Computed values

## CdTi2 (I4/mmm)
HISS+SOC results
cell volume per atom: 18.1 Å^3/atom
observed: volume 18.36 Å³/atom (diffraction)

## C2N2TaV3 (P3m1)
PET-OMAD-S (machine-learned potential) results
cell volume per atom: 9.3 Å^3/atom

## AlCaGa2Zn (I-4m2), (001)-plane biaxial strain: +1.5%
r²SCAN+SOC results
cell volume per atom: 19.5 Å^3/atom

## BiNb5 (Cmmm)
WC results
cell volume per atom: 18.8 Å^3/atom

## AlNO2Zn2 (Cmc21)
PET-OMat-S (machine-learned potential) results
cell volume per atom: 11.7 Å^3/atom

## GaHfNi (I4mm)
r²SCAN+rVV10 results
cell volume per atom: 15.0 Å^3/atom

## CaZrN2 (R-3m), at 12 GPa
WC results
cell volume per atom: 12.3 Å^3/atom

## AgCu5 (P4/mmm)
HISS results
cell volume per atom: 13.0 Å^3/atom